Computed values

Ti3N2O3 (Cm), +1% biaxial strain in the (010) plane, other dimensions held | DFT (r2SCAN) | hole mass (harmonic mean over directions) 1.054 m_e | energy relative to the unstrained cell 2.678 meV/atom | mean in-plane stress, positive in tension 4.186 GPa
ZrO2 (P42/nmc), -3% biaxial strain in the (110) plane | B3LYP | computed band gap 5.8 eV [experimental value: unstrained ZrO2 (tetragonal, P42/nmc): band gap 5.8 eV]
ordered K0.5Li0.5BiO3 (R3m) | DFT (PBE) | volume 16 Å³/atom
In5P3Bi2 (I-4m2) | DFT (PBEsol) | lowest optical phonon at the zone centre (negative if imaginary) 21.13 cm⁻¹
SrAl2SnO6 (R32) | DFT (PBEsol) | volume 10 Å³/atom
Cr2Zr2C3Si (P3m1) | DFT-LDA | magnetic moment 0.2 μB/atom
pyrophanite (MnTiO3) (R-3) | DFT (PBEsol) | largest spin moment on one atom 4.228 μB [experimental value: ordered moment 4.55 μB (powder, for Mn, 4.2 K, neutron diffraction)]
ordered AlTe0.5Se0.5 (R3m) | r²SCAN+rVV10 | hole mass (harmonic mean over directions) 0.362 m_e
GeSi3 (Cm) | DFT-LDA | computed smallest direct gap 0.591 eV
NaLaTi2O6 (P4/mmm) | SevenNet-0 (machine-learned potential) | lowest optical phonon at the zone centre (negative if imaginary) -72.75 cm⁻¹
HfSi2O6 (C222) | GLLB-SC | computed smallest direct gap 9.316 eV
WSiO4 (Pnc2) | AM05 | density of states within about 0.4 eV of the Fermi level 0.337 states/eV per atom
LiRh (P-6m2) | DFT (PBE) | volume 13 Å³/atom
HfTaNb4N6 (Pm), -3.6% uniaxial strain along [010] | DFT (PBEsol) (remark: doubtful: it relaxed to a cell whose proportions differ from the given one's by over 8%) | density of states within about 0.4 eV of the Fermi level 0.276 states/eV per atom | energy relative to the unstrained cell 24.60 meV/atom | uniaxial stress, positive in tension -20.37 GPa
BiSbSeTe2, 2D slab, +4% biaxial strain in its plane | RPBE | computed smallest direct gap 0.883 eV
B2PN (P-4m2), -2.4% biaxial strain in the (001) plane | hybrid DFT (HSE06) | computed band gap 1.4 eV